Calculated properties

- tetragonal Ag<sub>3</sub>CuIn<sub>8</sub> [P422], neutral Ag-site vacancy (V<sub>Ag</sub>) (site 3 of 3), relative to the pure elements, supercell of 24 atoms: r2SCAN+SOC (remark: doubtful: it includes the strain energy of another functional's geometry) defect formation energy 0.42 eV
- rhombohedral CdMg<sub>2</sub>Te<sub>4</sub>Zn(11-20) slab [R3m], 6.7 Å thick layer: HISS computed smallest direct gap 3.123 eV
- triclinic Nb<sub>3</sub>P<sub>4</sub>Ta [P1], neutral P-site vacancy (V<sub>P</sub>) (site 3 of 5), relative to the pure elements, supercell of 32 atoms: PET-MAD-S 1.6 (machine-learned potential) defect formation energy 3.89 eV
- FeIr4ZnGa2 [P4/mmm], Ge substituting for Ga (site 1 of 2), 1 in 8: GGA-PBEsol substitution energy E<sub>sub</sub> 0.53 eV
- orthorhombic As<sub>3</sub>Cd<sub>2</sub>CsMg<sub>2</sub> [Pmmm], neutral As self-interstitial (As<sub>i</sub>), relative to the pure elements, supercell of 32 atoms: r²SCAN defect formation energy 2.07 eV
- tetragonal MgSc<sub>2</sub>Sn [P4/mmm], neutral Sn-site vacancy (V<sub>Sn</sub>), 32 atoms/cell: r²SCAN average outward movement of the atoms coordinating the defect site 0.010 Å, maximum displacement of a host atom from its unrelaxed position 0.071 Å
- cubic F<sub>6</sub>Fr<sub>3</sub>Ir(110) slab [Fm-3m], 10.2 Å thick layer: HSE12s ionization potential (IP) 5.06 eV
- trigonal Al<sub>8</sub>AsSb<sub>7</sub> [P3m1], Al-site Ge (Ge<sub>Al</sub>) (site 6 of 8), substitution level 1/32: HSE computed electronic gap between occupied and empty levels 0.000 eV
- trigonal Cd<sub>5</sub>S<sub>8</sub>Zn<sub>3</sub> [P3m1], Cd-site Ag (Ag<sub>Cd</sub>) (site 2 of 5), substitution level 1/15: r²SCAN a 3.995 Å, unit-cell parameter c 26.65 Å, average nearest-neighbor distance at the 4-coordinate dopant site 2.486 Å, relative change in volume per atom -0.526 %
- tetragonal Y<sub>3</sub>Zn [P4/mmm], neutral Zn self-interstitial (Zn<sub>i</sub>), 32 atoms/cell: r²SCAN density of electronic states g(E) within roughly 0.4 eV on either side of the Fermi level 1.165 states/eV per atom
- 4Hb-Se<sub>2</sub>Ta [P6<sub>3</sub>/mmc], Ta-site Ni (Ni<sub>Ta</sub>) (site 2 of 2), substitution level 1/12: TM (remark: doubtful) cell spin magnetic moment 0.398 μ_B
- orthorhombic Co<sub>3</sub>Si(010) slab [Cmcm], 3.7 Å thick layer: r2SCAN+SOC (remark: doubtful) net magnetization 1.24 μB/atom
- trigonal Ag<sub>4</sub>CuIn(11-20) slab [P3m1], 4.4 Å thick layer: r²SCAN surface formation energy 0.89 J m⁻²
- trigonal As<sub>2</sub>Hg [P-3m1]: PET-OMAD-S+D3(BJ) (machine-learned potential) VRH shear modulus G 17.22 GPa, VRH-averaged elastic modulus E 46.22 GPa, c<sub>11</sub> 92.69 GPa, c<sub>12</sub> 36.40 GPa, c<sub>13</sub> 40.74 GPa, c<sub>33</sub> 46.81 GPa
- tetragonal Cu<sub>6</sub>ScSi<sub>2</sub> [P4/mmm], neutral Si-site vacancy (V<sub>Si</sub>), relative to the pure elements, supercell of 36 atoms: r²SCAN defect formation energy 1.67 eV
- tetragonal Cs<sub>4</sub>O<sub>4</sub>Pt(100) slab [I4/m], 8.5 Å thick layer: TM electron affinity 1.78 eV
- orthorhombic STeW [Pmma], free-standing 2D crystal, 2L: r²SCAN electron affinity 3.77 eV
- In3GaS4 [Cm]: rev-vdW-DF2 formation energy per atom -0.61 eV atom⁻¹
- Mn2IrRhCo2Al2 [P-4m2]: PBEsol+DMFT largest long-lived d-shell local moment in the paramagnetic state 3.491 μ_B, largest instantaneous d-shell magnetic moment 3.670 μ_B
- monoclinic BaCaAl4O8 [Pm]: WC (remark: doubtful) electron effective mass 1.32 mₑ
- Nb2WMoC4 [P3m1], (11-20) surface, 5.9 Å film: r²SCAN density of electronic states g(E) within roughly 0.2 eV on either side of the Fermi level 0.580 states/eV per atom
- monoclinic CaO<sub>4</sub>W [C2/c], Ca-site Ba (Ba<sub>Ca</sub>), substitution level 1/4: GGA-PBEsol (remark: doubtful: it relaxed to a cell whose proportions differ from the given one's by over 8%) substitution energy E<sub>sub</sub> 0.59 eV
- cubic MgTe [F-43m]: r2SCAN+D3(BJ)-ATM computed widest band gap in the vicinity of the Fermi level 3.176 eV, computed electronic gap between occupied and empty levels 3.176 eV [measured: band gap 3.5 eV (quoted in the Experimental column of Table 1)]
- PtSc, (110) slab, ≈14-Å-thick layer: GAM density of electronic states g(E) within roughly 0.2 eV on either side of the Fermi level 0.700 states/eV per atom
- tetragonal Ir<sub>4</sub>Ru(110) slab [I4/m], 12.8 Å thick layer: optB88-vdW computed energy gap 0.00 eV
- infinite-layer CaCuO<sub>2</sub>: r²SCAN a 3.843 Å, unit-cell parameter c 3.172 Å, ρ 4.807 g cm⁻³, mean nearest-neighbour (NN) spacing 2.064 Å, average distance from Ca to its 8 nearest neighbors 2.492 Å [measured: a = 3.85, c = 3.16 Å (tetragonal)]
- orthorhombic NiSiV(010) slab [Pnma], 5.3 Å thick layer: GGA-PBEsol (remark: doubtful) computed energy gap 0.00 eV
- monoclinic AuLiS<sub>2</sub>(100) slab [C2/m], 13.4 Å thick layer: DFT-LDA electron affinity 5.74 eV
- monoclinic FeGeNbScSi [Cm]: HSE density of electronic states g(E) within roughly 0.4 eV on either side of the Fermi level 0.487 states/eV per atom
- La5Ag4 [C2/m]: r²SCAN formation energy per atom -0.19 eV atom⁻¹
- rhombohedral In<sub>7</sub>Te<sub>10</sub> [R32], In-site Pb (Pb<sub>In</sub>) (site 1 of 3), substitution level 1/14: HSE computed electronic gap between occupied and empty levels 0.395 eV, cell spin magnetic moment 1 μ_B, maximum spin magnetic moment on a single atom 0.112 μ_B
- orthorhombic Al<sub>8</sub>Co<sub>4</sub>Cu<sub>3</sub>Ir [Pmm2], Cu-site Pd (Pd<sub>Cu</sub>) (next to 8 Al, 5 Cu and 1 Ir), substitution level 1/6: GGA-PBEsol density of electronic states g(E) within roughly 0.4 eV on either side of the Fermi level 0.395 states/eV per atom, DOS spin polarization near E<sub>F</sub> 3.90 %, maximum spin magnetic moment on a single atom 0.268 μ_B